With SevenNet-l3i5 (machine-learned potential), we obtain for AuNi₄Hf [#216] a longitudinal speed of sound in a polycrystal of 4.812 km/s, a transverse speed of sound in a polycrystal of 2.174 km/s and an elastic Debye temperature of 308.6 K.
With PET-OMat-S (machine-learned potential), we obtain for Cu₇Nb [#225] a longitudinal speed of sound in a polycrystal of 4.664 km/s, a transverse speed of sound in a polycrystal of 2.086 km/s and an elastic Debye temperature of 298.1 K.
With GGA-PBEsol, we obtain for Al₂ZnTa [#123] a longitudinal speed of sound in a polycrystal of 5.433 km/s, a transverse speed of sound in a polycrystal of 3.102 km/s and an elastic Debye temperature of 415.0 K.
With r²SCAN, we obtain for Ni₃CoCa₂ [#12] a longitudinal speed of sound in a polycrystal of 5.033 km/s, a transverse speed of sound in a polycrystal of 2.609 km/s and an elastic Debye temperature of 349.6 K.
With MACE-MPA-0 (machine-learned potential), we obtain for GaCu₃ [#221] a longitudinal speed of sound in a polycrystal of 4.578 km/s, a transverse speed of sound in a polycrystal of 2.205 km/s and an elastic Debye temperature of 316.6 K.
With SevenNet-l3i5 (machine-learned potential), we obtain for Fe₃LiC [#221] a longitudinal speed of sound in a polycrystal of 5.372 km/s, a transverse speed of sound in a polycrystal of 1.772 km/s and an elastic Debye temperature of 272.2 K.
With EAM (force field), we obtain for fcc Pt a longitudinal speed of sound in a polycrystal of 4.111 km/s, a transverse speed of sound in a polycrystal of 1.700 km/s and an elastic Debye temperature of 231.9 K. Measurements on it find a longitudinal speed of sound of 4080 m/s (fcc, 293 K), a transverse speed of sound of 1.67 km/s (polycrystal, 293 K) and a Debye temperature of 240 K (low-temperature value).
Calculations on Al5P2AsSb2 [Imm2] with r²SCAN yield a longitudinal speed of sound in a polycrystal of 5.995 km/s, a transverse speed of sound in a polycrystal of 3.425 km/s and an elastic Debye temperature of 391.1 K.
With MACE-MPA-0 (machine-learned potential), we obtain for Ir₄N [#221] a longitudinal speed of sound in a polycrystal of 4.440 km/s, a transverse speed of sound in a polycrystal of 2.090 km/s and an elastic Debye temperature of 299.6 K.
Calculations on AlIn₃GaN₅ [#44] with r²SCAN yield a longitudinal speed of sound in a polycrystal of 6.446 km/s, a transverse speed of sound in a polycrystal of 3.424 km/s and an elastic Debye temperature of 477.8 K.
Calculations on B20 MnSi with MACE-MPA-0 (machine-learned potential) yield a longitudinal speed of sound in a polycrystal of 7.484 km/s, a transverse speed of sound in a polycrystal of 4.526 km/s and an elastic Debye temperature of 655.0 K. Experimentally, MnSi (P213) has a Debye temperature of 660 K (single crystal, from elastic constants, from measured low-temperature elastic constants).
With PET-OMat-S (machine-learned potential), we obtain for FeMo₃ [#223] (using the V₃Fe cell parameters) a longitudinal speed of sound in a polycrystal of 7.886 km/s, a transverse speed of sound in a polycrystal of 3.770 km/s and an elastic Debye temperature of 543.4 K.